Calculated properties

Bi2MnCa (space group P4/nmm), +1.2% biaxial strain in the (100) plane by DFT-PBEsol => density of states within about 0.2 eV of the Fermi level 0.345 states/eV per atom, largest spin moment on one atom 3.654 μB, mean in-plane stress, positive in tension 0.669 GPa; vs expt.: unstrained Bi2MnCa (P4/nmm): ordered moment = 3.68 μB (single crystal, for Mn, 50 K, single-crystal neutron diffraction)
Mo6SiAs (space group Pm-3) by WC => density of states within about 0.2 eV of the Fermi level 0.511 states/eV per atom
CrTaN2 (space group Imm2) by AM05 => density of states within about 0.2 eV of the Fermi level 0.568 states/eV per atom, mean Fermi velocity 2.681 10⁵ m/s
AlNi2Ge (space group Fm-3m), on the lattice of Ni2MnGe by PW91 => density of states within about 0.2 eV of the Fermi level 0.336 states/eV per atom, mean Fermi velocity 7.239 10⁵ m/s, largest spin moment on one atom 0.000 μB
In (space group Pm-3m) by DFT (LDA) => density of states within about 0.2 eV of the Fermi level 0.505 states/eV per atom, mean Fermi velocity 13.78 10⁵ m/s
Ni3Co3Fe2 (space group P-4m2), -2.4% biaxial strain in the (001) plane by DFT-PBEsol => density of states within about 0.2 eV of the Fermi level 0.799 states/eV per atom, spin polarisation near the Fermi level -59.83 %, largest spin moment on one atom 2.679 μB, energy relative to the unstrained cell 12.52 meV/atom, mean in-plane stress, positive in tension -7.589 GPa
Co2Pd (space group I4/mcm), on the lattice of Co2Cu by DFT (LDA) => density of states within about 0.2 eV of the Fermi level 1.219 states/eV per atom, spin polarisation near the Fermi level -66.52 %, largest spin moment on one atom 1.636 μB
Cr6IrPd (space group P-6m2) by DFT-r2SCAN => density of states within about 0.2 eV of the Fermi level 1.353 states/eV per atom